Task: estimate the DFT-r2SCAN result for W$_{2}$CoIr$_{3}$ in R$\bar{3}$m, no. 166 (using the Nb$_{2}$CoIr$_{3}$ cell parameters) (remark: doubtful; without LO-TO splitting).
Answer: maximum zone-center phonon frequency (no LO-TO splitting) 351 1/cm

Task: estimate the SevenNet-0 (machine-learned potential) result for La$_{2}$RuCu$_{3}$ in R$\bar{3}$m, no. 166.
Answer: ΔH$_{f}$ -0.21 eV atom⁻¹

Q: What does r2SCAN+rVV10 give for SnSe in P3m1 (-2.4% biaxial strain in the (0001) plane)?
A: The volume per atom is 30.0 A^3/atom.
When unstrained SnSe (Fm-3m) is measured, the volume is 27.27 Å³/atom (diffraction).

Task: estimate the DFT-r2SCAN result for ordered In$_{0.5}$Ga$_{0.25}$Al$_{0.25}$P in P3m1, no. 156.
Answer: length of lattice vector a 4.006 angstrom, lattice parameter c 13.25 angstrom, theoretical density 4.060 g/cm^3 and average nearest-neighbour interatomic distance 2.430 angstrom

Task: estimate the DFT (LDA) result for RbNa$_{2}$As in Fm$\bar{3}$m, no. 225.
Answer: hole conductivity effective mass (directional harmonic mean) 0.119 m₀

Q: What does DFT (LDA) give for FeIn in Pm$\bar{3}$m, no. 221?
A: The volume per atom is 14.5 A^3/atom.

Task: estimate the DFT-PBEsol result for anti-NiAs-type NbN (uniaxially strained by -0.8% along [0001]) (remark: without LO-TO splitting).
Answer: maximum zone-center phonon frequency (no LO-TO splitting) 670 1/cm

Q: What does DFT-PBEsol give for Sn in Fm-3m?
A: The volume per atom is 26.4 A^3/atom.
Experimentally, Sn (I41/amd) has a volume of 27.06 Å³/atom (298 K, diffraction).

Task: estimate the DFT-PBEsol result for HfTa$_{2}$WO$_{10}$ in P4mm, no. 99.
Answer: volume per atom 14.3 A^3/atom

Task: estimate the PBEsol+SOC result for Fe$_{6}$Co$_{4}$NiPt in C2/m, no. 12.
Answer: net magnetic moment μ 2.01 μ_B/atom

Q: What does DD-r2SCANH give for Mg$_{2}$Zn$_{3}$CdO$_{6}$ in P1, no. 1?
A: The calculated band gap E$_{g}$ is 3.87 eV.

Task: estimate the MACE-MPA-0 (machine-learned potential) result for ordered Ga$_{0.75}$Al$_{0.25}$As$_{0.25}$P$_{0.75}$ in Pm, no. 6.
Answer: volume per atom 21.5 A^3/atom